Computed values

Formula & Symmetry & System & Theory & Result & observed \\
\hline
SrRaSi$_{2}$N$_{4}$ & P2$_{1}$/c, monoclinic & - & r2SCAN+rVV10 & calculated band gap 3.08 eV & - \\
CaMo$_{2}$SiO$_{12}$P$_{2}$ & C2/c, monoclinic & - & rev-vdW-DF2 & formation enthalpy -2.36 eV per atom & - \\
Th2MoO5 & I4/m & neutral O vacancy & r²SCAN & total magnetic moment change ΔM upon vacancy formation 0.00 μB & - \\
Nb$_{2}$Ta$_{3}$Te & P2$_{1}$/c, monoclinic & - & r²SCAN & cell volume per atom 21.8 Å³/atom & - \\
Ga$_{3}$Ca$_{3}$Ge$_{3}$O$_{14}$ & P321, trigonal & - & r²SCAN & highest magnetic moment on any atom 0.13 μB; saturation magnetization 0.04 T; absolute value of the spin polarization at E$_{F}$ 100 %; ferromagnetic stabilization energy relative to the lowest competing magnetic order 15 meV per magnetic atom & - \\
AlNaSiSe$_{4}$ & I$\bar{4}$, tetragonal & - & r²SCAN & formation enthalpy -0.92 eV per atom & - \\
Fe$_{12}$CN$_{2}$(2$\bar{1}$$\bar{1}$1) & P312, trigonal & - & r²SCAN & specific surface energy 1.96 J/m² & - \\
Na3As & P63cm & - & r2SCAN+rVV10 & formation enthalpy -0.55 eV per atom & formation enthalpy = -200 kJ/mol (powder, experimental enthalpy quoted from thermochemical tables) \\
Nb$_{3}$Se$_{8}$Br$_{4}$ & P2/m, monoclinic & - & a learned potential, on slabs that it relaxed and DFT didn't & area-weighted surface energy of the Wulff shape (MLIP-relaxed slabs, no DFT relaxation) 0.21 J/m²; percentage area of the dominant form in the equilibrium habit, from slabs optimised with a machine-learned interatomic potential and not DFT 39 %; equilibrium morphology flatness from MLFF-optimised slabs without DFT re-optimisation 1.61; equilibrium morphology elongation (slabs optimised with an ML potential, not with DFT) 1.73; Wulff particle sphericity Ψ (surface slabs relaxed by a machine-learning force field, not DFT) 0.82 & - \\
Ti$_{4}$ZrN$_{4}$ & I4/m, tetragonal & - & a learned potential, on a structure that the potential relaxed and DFT didn't & volume of the MLFF-optimized structure without DFT optimization 10.94 Å³/atom; MLFF formation energy E$_{form}$ of the MLFF-optimised structure without DFT re-optimisation -1.650 eV per atom; energy relative to competing phases from a machine-learning potential, on a geometry optimized with the potential but not with DFT 49 meV atom⁻¹ & - \\
ThMgAl44Si14 & P4 & - & r²SCAN & formation enthalpy 0.14 eV per atom & - \\
Sr$_{7}$NaO$_{7}$F & P2$_{1}$3, cubic & - & GGA-PBEsol & hydrogenic donor ionization energy E$_{D}$ 29.52 meV; hydrogenic donor radius 14.7 Å; ε$_{static}$ (point-charge screening) 16.3 & - \\
SnGa$_{2}$Co$_{3}$ & P4/nmm, tetragonal & - & r²SCAN & total magnetic moment per atom 0.00 μ_B/atom & - \\
MoLi$_{2}$O$_{4}$(100) & Pnma, orthorhombic & - & r2SCAN+U+rVV10 & specific surface energy 0.37 J/m² & - \\
Sr$_{3}$PI$_{3}$ & I4$_{1}$32, cubic & - & an estimate of Ce³⁺'s light (r2SCAN+U ΔSCF and a learned potential's force constants, scaled to measurement) & estimated Ce³⁺ 5d→4f emission energy 2.50 eV & - \\
L10 PtNi & - & - & the RPA on formation and cohesion (on r2SCAN's orbitals) & formation energy in the random phase approximation -0.10 eV per atom; RPA atomization energy per atom 5.02 eV per atom & Pt0.5Ni0.5 (alloy, Fm-3m): formation enthalpy = -9.264 kJ/mol (298 K, solid solution, from solid Pt and Ni) \\
antifluorite Mg$_{2}$Ge & Fm$\bar{3}$m, cubic & - & r²SCAN & calculated band gap 0.44 eV & band gap = 0.57 eV (0 K, indirect) \\
MoW$_{2}$Fe$_{2}$O$_{12}$ & C2/c, monoclinic & - & r2SCAN+U & calculated band gap 3.06 eV & - \\
MgP$_{2}$ & P4$_{1}$2$_{1}$2, tetragonal & - & r²SCAN & lowest hole effective mass in any crystal direction 1.36 m_e; maximum eigenvalue of the hole effective-mass tensor 1.77 m_e; DOS effective mass m$_{d}$* for holes 3.91 m_e; splitting between the top two valence bands at the VBM 0.23 eV; smallest separation ΔE$_{min}$ to the next band for near-edge hole states 0.00 eV; energy separation between the VBM and the opposite-spin valence band edge 0.00 eV & - \\
Au$_{21}$Ag$_{12}$Pt$_{2}$Pd & Pmmm, orthorhombic & - & r²SCAN & shear modulus G 30 GPa; Young's modulus (Y) 84 GPa & - \\
Al$_{3}$BaLiN$_{4}$ & I4$_{1}$/a, tetragonal & - & DD-r2SCANH with spin-orbit coupling & excess of the smallest direct bandgap over the fundamental bandgap at the DD-r2SCANH level 0.14 eV & - \\
TiGe3O8 & C2 & - & HSE & calculated minimum direct band gap 5.91 eV; calculated E$_{gap}$ with SO coupling 5.91 eV; density 3.13 g cm⁻³; ΔE vs. competing phases 36 meV atom⁻¹ & - \\
Ni$_{5}$Sb$_{4}$O$_{15}$(0001) & P$\bar{3}$, trigonal & slab: large & the study of adsorption in HSE06 (starting from r2SCAN's structures) & ΔE$_{ads}$(OH) at the HSE06 level 1.44 eV & - \\
monoclinic FeAsO$_{4}$ & - & - & r²SCAN & density 4.30 g cm⁻³; ΔE vs. competing phases -29 meV atom⁻¹; cohesive energy 4.61 eV per atom & density = 4.32 g/cm³ (monoclinic, single crystal, specific gravity) \\
BiBO$_{3}$ & P2$_{1}$/c, monoclinic & - & r²SCAN & density 6.19 g cm⁻³; ΔE vs. competing phases 44 meV atom⁻¹; cohesive energy 5.34 eV per atom & - \\
BiLaO & P4/nmm, tetragonal & compare: mixture & RPBE & RPBE equilibrium volume 25.85 Å³/atom; ΔE$_{f}$ (RPBE) -2.109 eV per atom & - \\
VNi & I41/amd & - & r²SCAN & formation enthalpy -0.11 eV per atom & - \\
InCrS2 & P2/c & - & r²SCAN & highest magnetic moment on any atom 2.64 μB; saturation magnetization 0.00 T; absolute value of the spin polarization at E$_{F}$ 0.00 %; ferromagnetic stabilization energy relative to the lowest competing magnetic order -8 meV per magnetic atom & - \\
Cs6Cu3MnTa2Se4S8 & Fddd & - & r²SCAN & cell volume per atom 31.8 Å³/atom & - \\
Y$_{3}$CsTe$_{4}$(01$\bar{1}$8) & R$\bar{3}$m, rhombohedral & - & GGA-PBEsol & specific surface energy 0.37 J/m² & - \\
LaO & Cm, monoclinic & - & r2SCAN+rVV10 & density 7.19 g cm⁻³; ΔE vs. competing phases 49 meV atom⁻¹; cohesive energy 6.62 eV per atom; Fermi-level density of states 0.47 per eV per atom & - \\
NiFe2O4 & P4122 & elements: metals & r2SCAN+U & lowest antisite pair formation energy 0.17 eV & - \\